crystal & space group & system & lab value & functional & remark & result \\
\hline
rock-salt NaCl & #225 & (001) biaxial strain, ε$_∥$ = +1.5%, ε$_⊥$ = 0 & NaCl (Fm-3m): highest zone-centre phonon = 164 cm⁻¹ (film, far-infrared transmission) & DFT (PBEsol) & doubtful; without LO-TO splitting & highest zone-center phonon frequency 173 cm-1 \\
TiFe & Pm-3m & - & volume = 13.18 Å³/atom (diffraction) & DFT-LDA & - & volume 12.0 Å³/atom \\
tetragonal Au1 F4 K1 & #140 & - & volume = 17.01 Å³/atom (diffraction) & DFT-LDA & - & volume 15.6 Å³/atom \\
wurtzite BAs & #186 & - & BAs (zincblende, F-43m): Debye temperature = 800 K & DFT (PBEsol) & - & transverse speed of sound in a polycrystal 4.984 km/s; elastic Debye temperature 682.1 K \\
YMgGe & P63/mmc & - & - & r2SCAN+D3(BJ)-ATM+SOC & - & density of states within about 0.2 eV of the Fermi level 0.454 states/eV per atom \\
antifluorite Li$_2$Se & #225 & - & - & DFT (PBEsol) & - & bulk modulus 35 GPa \\
zinc-blende BP & #216 & +1% [111] uniaxial strain & unstrained BP (adamantine, F-43m): band gap = 2.0 eV (300 K) & hybrid DFT (HSE06) & - & calculated band gap 2.01 eV \\
rhombohedral Al3 Ba3 Ge1 H3 Si2 & #146 & - & - & DFT (PBEsol) & - & mean electron effective mass 0.25 m_e \\
hexagonal close-packed Zn & - & biaxially strained by +4.5% in the (11-20) plane & unstrained Zn (P63/mmc): plasma energy = 10 eV & DFT (r2SCAN) & - & density of states within about 0.2 eV of the Fermi level 0.214 states/eV per atom; mean Fermi velocity 13.57 10⁵ m/s; Drude plasma energy (mean over directions) 8.837 eV; resistivity times mean free path, ρλ (mean over directions) 9.771 10⁻¹⁶ Ω m²; energy relative to the unstrained cell 31.17 meV/atom; mean in-plane stress, positive in tension 6.556 GPa \\
CaF2 & Fm-3m & +0.5% uniaxial strain along [001] & - & PBEsol+D3(BJ) & - & energy relative to the unstrained cell 0.139 meV/atom; uniaxial stress, positive in tension 0.734 GPa \\
rock-salt CaS & #225 & - & band gap = 4.41 eV & PBE0@PBE & - & calculated band gap 4.18 eV \\
hexagonal close-packed Y & - & - & resistivity = 35.5 μΩ cm (α, single crystal, along c, 298 K), electron–phonon coupling constant = 0.3 (α) & DFT (PBEsol) & - & resistivity from phonons at 300 K (along c) 32.59 μΩ cm; electron-phonon coupling constant λ 0.669; electrons' mean free path at 300 K 2.167 nm \\
ω-Ti & - & - & bulk modulus = 107 GPa (equation of state from high pressure-temperature diffraction) & PET-OMAD-S (machine-learned potential) & - & bulk modulus 102 GPa \\
nickeline (NiAs) & #194 & - & a = 3.6, c = 5.01 Å (NiAs type), density = 7.77 g/cm³ (NiAs type, X-ray density) & DFT (PBEsol) & - & lattice constant a 3.601 Å; lattice constant c 4.946 Å; density 7.989 g/cm³; mean distance to the nearest neighbour 2.419 Å \\
defect chalcopyrite CdGa2S4 & I-4 & at 3 GPa & - & PET-OMAD-S (machine-learned potential) & - & shear modulus (Hill average) 23.66 GPa; Young's modulus (Hill average) 61.71 GPa; elastic constant C11 71.42 GPa; elastic constant C12 36.19 GPa; elastic constant C13 46.83 GPa; elastic constant C33 71.06 GPa \\
L12 TiPd$_3$ & - & -1.6% [001] uniaxial strain & - & DFT (r2SCAN) & - & mean Fermi velocity 2.718 10⁵ m/s; Drude plasma energy (mean over directions) 2.692 eV; Drude plasma energy (in the basal plane) 2.729 eV; Drude plasma energy (along c) 2.617 eV; resistivity times mean free path, ρλ (mean over directions) 31.16 10⁻¹⁶ Ω m²; resistivity times mean free path, ρλ (in the basal plane) 31.23 10⁻¹⁶ Ω m² \\
W3Ru & Pm-3m & on the lattice of W3Ni & - & DFT (r2SCAN) & - & density of states within about 0.2 eV of the Fermi level 0.868 states/eV per atom; mean Fermi velocity 6.431 10⁵ m/s; Drude plasma energy (mean over directions) 8.707 eV; resistivity times mean free path, ρλ (mean over directions) 4.811 10⁻¹⁶ Ω m² \\
gamma-TiAl & - & - & TiAl (γ, P4/mmm): Poisson's ratio = 0.238 & DFT (PBEsol) & - & elastic constant C13 91.48 GPa; elastic constant C33 176.9 GPa; elastic constant C44 121.0 GPa; Poisson's ratio (Hill average) 0.248; longitudinal speed of sound in a polycrystal 7.440 km/s; transverse speed of sound in a polycrystal 4.306 km/s \\
trigonal Cd1 Mg1 S2 & #156 & +3% [0001] uniaxial strain & - & DFT (PBEsol) & - & mean transverse strain -0.932 % \\
hexagonal Co6 Nb1 W1 & #187 & - & - & DFT (PBEsol) & - & density of states within about 0.2 eV of the Fermi level 0.952 states/eV per atom; shear modulus (Hill average) 146.3 GPa; Young's modulus (Hill average) 375.6 GPa; elastic constant C11 491.8 GPa; elastic constant C12 200.1 GPa; elastic constant C13 167.8 GPa \\
tetragonal LaC$_2$ & #139 & +2% [110] uniaxial strain & - & DFT (r2SCAN) & - & density of states within about 0.2 eV of the Fermi level 0.315 states/eV per atom; mean Fermi velocity 7.669 10⁵ m/s; Drude plasma energy (mean over directions) 5.827 eV; resistivity times mean free path, ρλ (mean over directions) 12.62 10⁻¹⁶ Ω m² \\
tetragonal Al5 Ta1 Ti2 & #123 & - & - & PET-OMAD-S (machine-learned potential) & - & formation energy -0.34 eV/atom \\
trigonal In1 N3 Sc1 Y1 & #156 & - & - & DFT (PBEsol) & - & mean electron effective mass 0.46 m_e \\
trigonal B2 Ga1 P3 & #156 & - & - & PET-OMAD-S (machine-learned potential) & - & formation energy -0.22 eV/atom \\
trigonal Cu1 Pd1 Sn2 & #164 & - & - & DFT (PBEsol) & - & formation energy -0.31 eV/atom \\
trigonal Cu3 Pt2 & #164 & - & - & EAM (force field) & without LO-TO splitting & highest zone-center phonon frequency 255 cm-1 \\
rhombohedral Al1 Ga1 N2 & #160 & - & Al0.5Ga0.5N (alloy, wurtzite, P63mc): hole mobility = 2.7 cm²/(V s) (film, 2.2e+17 carriers per cm³, p-type, Mg-doped, on AlN/sapphire template) & PBEsol on HSE06 bands+SOC & - & hole mobility at 300 K (in the basal plane) 83.69 cm²/(V s); hole mobility at 300 K (along c) 16.04 cm²/(V s); hole mobility at 300 K (in the strained plane, on average) 83.69 cm²/(V s); hole mobility at 300 K (normal to the strained plane) 16.04 cm²/(V s) \\
hexagonal close-packed Re & - & at p = 10 GPa & Re (hcp (A3), P63/mmc) at ambient pressure: a = 2.76, c = 4.45 Å (298 K); Re (hcp, P63/mmc) at ambient pressure: density = 21.03 g/cm³ & DFT (PBEsol) & - & lattice constant a 2.729 Å; lattice constant c 4.406 Å; density 21.76 g/cm³; mean distance to the nearest neighbour 2.708 Å; shortest distance from Re to its first shell of neighbours 2.708 Å; longest distance from Re to its first shell of neighbours 2.729 Å \\
rhombohedral Ag1 Al1 & #166 & - & - & DFT (r2SCAN) & - & density of states within about 0.2 eV of the Fermi level 0.293 states/eV per atom; mean Fermi velocity 10.53 10⁵ m/s; Drude plasma energy (mean over directions) 8.034 eV; Drude plasma energy (in the basal plane) 8.468 eV; Drude plasma energy (along c) 7.085 eV; resistivity times mean free path, ρλ (mean over directions) 9.134 10⁻¹⁶ Ω m² \\
cubic Ca4 S3 Te1 & #221 & - & - & SCAN & - & longitudinal speed of sound in a polycrystal 5.835 km/s; transverse speed of sound in a polycrystal 3.589 km/s; elastic Debye temperature 401.0 K \\
trigonal Ca1 Ga1 H1 Si1 & #156 & biaxially strained by -3% in the (0001) plane & - & DFT (PBEsol) & without LO-TO splitting & highest zone-center phonon frequency 1154 cm-1 \\
rock-salt CsBr & - & - & CsBr (Pm-3m): Young's modulus = 22.3 GPa (polycrystal, 300 K, Hill average computed from single-crystal elastic constants); CsBr (cubic, Pm-3m): shear modulus = 8.8 GPa (polycrystal, 293 K) & DFT (PBEsol) & - & shear modulus (Hill average) 5.67 GPa; Young's modulus (Hill average) 14.79 GPa; elastic constant C11 29.95 GPa; elastic constant C12 3.93 GPa; elastic constant C44 3.00 GPa \\